DFT results

With WC, we obtain for trigonal Hg3Zn3S5Se (P3m1, no. 156) a formation energy of -0.46 eV/atom.
With SevenNet-0 (machine-learned potential), we obtain for MgHfO3 (Cmce) a formation energy of -3.17 eV/atom.
Calculations on h-BN (P63/mmc, no. 194) (-1% isotropic strain within the (0001) plane) with rev-vdW-DF2 yield a theoretical smallest direct gap of 3.600 eV. Measurements on BN (hexagonal (layered), P63/mmc) find a smallest direct gap of 6.42 eV (film, 300 K, photocurrent excitation spectroscopy).
Calculations on rhombohedral TaCu (R-3m, no. 166) with PBE yield a volume of 15.7 Å³/atom.
Calculations on orthorhombic HfWTi2O8 (Pmm2, no. 25) (-0.75% isotropic strain within the (001) plane) with PBEsol yield a longest distance from Ti to its first shell of neighbours of 2.017 Å and a strain normal to the (001) plane of 1.261 %.
Calculations on rhombohedral Zn3Al2S6 (R3, no. 146) with HSE06@PBE yield a theoretical band gap of 3.71 eV.
Calculations on WTi3C4 (R-3m) (-1% biaxial strain in the (0001) plane) with PBEsol yield a lattice constant a of 3.009 Å, a lattice constant c of 30.12 Å, a density of 7.920 g/cm³, a mean distance to the nearest neighbour of 2.138 Å, a shortest distance from C to its first shell of neighbours of 2.128 Å and a longest distance from C to its first shell of neighbours of 2.153 Å.
Calculations on cubic In3GaSb4 (P-43m, no. 215) with LDA (remark: doubtful) yield a shear modulus (Hill average) of 18.07 GPa, a Young's modulus (Hill average) of 48.23 GPa, an elastic constant C11 of 67.42 GPa, an elastic constant C12 of 39.16 GPa, an elastic constant C44 of 21.30 GPa and a Poisson's ratio (Hill average) of 0.335.
Calculations on a two-dimensional crystal of VWS2Se2 with PBE (remark: doubtful) yield a work function of 5.27 eV.
Calculations on tetragonal Nb5Si3 (I4/mcm, no. 140) (+3% isotropic strain within the (001) plane) with PBEsol yield a strain normal to the (001) plane of -2.108 %.
With r2SCAN, we obtain for monoclinic Y2ScInN4 (P2/m, no. 10) a shear modulus (Hill average) of 112.5 GPa, a Young's modulus (Hill average) of 279.4 GPa, a Poisson's ratio (Hill average) of 0.242, a longitudinal speed of sound in a polycrystal of 7.348 km/s and a transverse speed of sound in a polycrystal of 4.290 km/s.
Calculations on tetragonal MgZnTe2 (P-4m2, no. 115) with revPBE+D3 yield a volume of 31.2 Å³/atom.
With PBE, we obtain for tetragonal Fe2Co2PtNi (P4mm, no. 99) a density of states within about 0.2 eV of the Fermi level of 0.720 states/eV per atom, a spin polarisation near the Fermi level of -57.64 % and a largest spin moment on one atom of 2.815 μB.
With Tersoff (force field), we obtain for open-framework Si (Si24) a volume of 22.0 Å³/atom. In the lab, Si (Fd-3m) shows a volume of 20.02 Å³/atom (298 K, diffraction).
Calculations on cubic MoRu2Al (Fm-3m, no. 225) with PBEsol yield a lattice constant a of 6.055 Å, a density of 9.724 g/cm³, a mean distance to the nearest neighbour of 2.622 Å, a shortest distance from Ru to its first shell of neighbours of 2.622 Å and a longest distance from Ru to its first shell of neighbours of 2.622 Å.
Calculations on a two-dimensional crystal of SnGeTe2 with HSEsol (remark: doubtful) yield an ionization energy of 4.75 eV.